Calculated properties

Crystal  Symmetry  Theory  Remark  Total magnetic moment per atom [μB/atom]  observed
I<sub>2</sub>OSi  No. 36  r2SCAN+rVV10  -  0.00  -
Li3Ta3Pd2Pt4  Cm  DFT (r2SCAN)  -  0.00  -
C15 ZrZn2  Fd-3m  DFT (PBE)  -  0.29  saturation moment per atom 0.05667 μB (quoted from earlier work)
B<sub>2</sub>GeMgO<sub>6</sub>  No. 13  DFT (r2SCAN)  -  0.00  -
BeNi<sub>3</sub>  No. 123  DFT (r2SCAN)  the magnetic order is undecided  0.00  -
CrCuF<sub>5</sub>  No. 15  r2SCAN+U  the magnetic order is undecided  0.00  -
PdSiTa<sub>4</sub>  No. 124  DFT (r2SCAN)  -  0.00  -
HfTiIr6B  P4/nmm  DFT (r2SCAN)  -  0.00  -
CsPbBiF6  C2/m  DFT (r2SCAN)  -  0.00  -
B<sub>2</sub>MnO<sub>4</sub>  No. 7  r2SCAN+U  -  0.00  -
Rb2PbO3  Pnma  DFT (r2SCAN)  -  0.00  -
Br<sub>8</sub>Cs<sub>2</sub>Mn<sub>3</sub>  No. 164  r2SCAN+U  the magnetic order is undecided  0.38  -
Ba2TeS3  Pmc21  r2SCAN+rVV10  -  0.00  -
AlBe<sub>5</sub>  No. 216  DFT (r2SCAN)  -  0.00  -
Nb<sub>2</sub>S<sub>5</sub>  No. 11  DFT (r2SCAN)  -  0.00  -
BaO<sub>4</sub>PbRa  No. 123  DFT (r2SCAN)  -  0.00  -
HfLaN<sub>3</sub>  No. 59  DFT (r2SCAN)  -  0.00  -
modderite (AsCo)  -  DFT (PBE)  -  0.13  -
MnV3(OH)12  Pc  r2SCAN+U+rVV10  the magnetic order is undecided  0.36  -
TlAcSe2  Fm-3m  optB86b-vdW  -  0.00  -
STe<sub>4</sub>Zr<sub>3</sub>  No. 166  DFT (r2SCAN)  -  0.00  -
BFe<sub>3</sub>Mn  No. 59  DFT (r2SCAN)  -  1.99  -
Al<sub>3</sub>F<sub>13</sub>Rb<sub>2</sub>Tl<sub>2</sub>  No. 11  r2SCAN+rVV10  -  0.00  -
Si2H5O(OH)  P21  r2SCAN+D4  -  0.00  -